First-principles data

At the vdW-DF3-opt1 level, MgIn2GeN4 (Pmm2) shows an average DOS within approximately ±0.2 eV of the Fermi level of 0.052 states/eV per atom.
At the SCAN level, PtAgCuAl (Pmmm) (+1.6% biaxial strain in the (001) plane, other dimensions held) shows an average DOS within approximately ±0.2 eV of the Fermi level of 0.343 states/eV per atom and a mean Fermi velocity ⟨vF⟩ of 7.714 10⁵ m/s.
At the r²SCAN level, BaCa2Sn (Cmcm) shows an average DOS within approximately ±0.2 eV of the Fermi level of 0.352 states/eV per atom.
At the PBEsol level, Sc4FeCo (P4/mmm) shows an average DOS within approximately ±0.2 eV of the Fermi level of 0.697 states/eV per atom, a spin polarization P close to the Fermi level of 6.47 %, a highest spin moment of any atom of 0.664 μ_B, a MCA energy (positive for easy-axis anisotropy) of 0.000 meV/atom, a MAE density (easy axis if positive) of 0.000 MJ/m³ and an orbital contribution to the magnetic moment of the most magnetic element of 0.031 μ_B.
At the r2SCAN+SOC level, Au2PdSn4 (R-3m) shows an average DOS within approximately ±0.2 eV of the Fermi level of 0.409 states/eV per atom.
According to r2SCAN+D3(BJ), Zr3S4Te2 (P3m1) has an average DOS within approximately ±0.2 eV of the Fermi level of 0.206 states/eV per atom.
According to r2SCAN+SOC, VMo8 (I4/mmm) has an average DOS within approximately ±0.2 eV of the Fermi level of 0.513 states/eV per atom.
At the r2SCAN+D3(BJ) level, elemental phosphorus (P) (R-3m) shows an average DOS within approximately ±0.2 eV of the Fermi level of 0.123 states/eV per atom.
At the HSE06 level, AlB2-type chromium diboride shows an average DOS within approximately ±0.2 eV of the Fermi level of 0.172 states/eV per atom, a spin polarization P close to the Fermi level of 9.31 % and a highest spin moment of any atom of 2.457 μ_B. In experiments on it, the ordered moment is 0.5 μB (hexagonal C32 (AlB2-type), single crystal, for Cr, neutron scattering).
According to LDA, Ba2Ga3Ge (Imm2) has an average DOS within approximately ±0.2 eV of the Fermi level of 0.542 states/eV per atom.
According to PBEsol, YPd5S (P4/mmm) has an average DOS within approximately ±0.2 eV of the Fermi level of 0.459 states/eV per atom.
At the r²SCAN level, ordered Sn0.375Ge0.625 (P-43m) shows an average DOS within approximately ±0.2 eV of the Fermi level of 0.044 states/eV per atom.
According to WC, PdIn (Pm-3m) (+3% biaxial strain in the (111) plane) has an average DOS within approximately ±0.2 eV of the Fermi level of 0.380 states/eV per atom.
According to LDA, Ta4VW (C2/m) has an average DOS within approximately ±0.2 eV of the Fermi level of 1.239 states/eV per atom.
According to LDA, BaSrCuP2 (Cmc21) (remark: doubtful: it relaxed to a cell whose proportions differ from the given one's by over 8%) has an average DOS within approximately ±0.2 eV of the Fermi level of 0.601 states/eV per atom.
According to r²SCAN, YbRu3B2 (P6/mmm) (remark: doubtful: two programs disagree under PBEsol) has an average DOS within approximately ±0.2 eV of the Fermi level of 0.922 states/eV per atom.